PBE0@PBE run on Hf2SnSiO8 (I-4m2), neutral Hf vacancy (8-fold site), 24-atom cell finished: calculated energy separation between the highest filled and lowest empty states = 3.781 eV
PBE run on La2YLuO6 (P3m1), (11-20) surface, 5.7 Å film (remark: doubtful: the cell's symmetry or starting geometry may have kept it from a lower structure) finished: calculated Eg^dir = 2.548 eV
r2SCAN run on Ti2HfCN2 (Imm2), (0 1 0) face, film thickness 8.7 Å finished: mean nearest-neighbour distance = 2.089 Å, film thickness measured between the outermost atomic centers = 6.654 Å, shortest interatomic distance = 2.000 Å
PBE+D4 run on MgZn4Te5 (Cm) finished: calculated largest eigenvalue gap in the neighborhood of the Fermi level = 1.341 eV, calculated energy separation between the highest filled and lowest empty states = 1.341 eV
PBEsol run on marcasite-type FeSe2 (remark: doubtful: it includes the strain energy of another functional's geometry) finished: ΔEf = -0.46 eV atom⁻¹; vs measured: formation enthalpy = -108.7 kJ/mol (powder, 298.15 K, assessed thermochemical data)
PBE run on WSiC2 (R3m), (11-20) surface, 6.2 Å film finished: surface energy per unit area = 1.93 J m⁻²
r2SCAN run on Sn2AsP (P4/mmm) finished: bulk modulus B0 = 77 GPa
PBEsol run on InAl5N6 (P3m1), substitutional C on the N site (site 6 of 6), substitution level 1/24 finished: cell length a = 3.170 Å, cell length c = 15.55 Å, mean distance between the dopant and its 4 nearest neighbours = 2.050 Å, ΔV_atom/V_atom = 0.328 %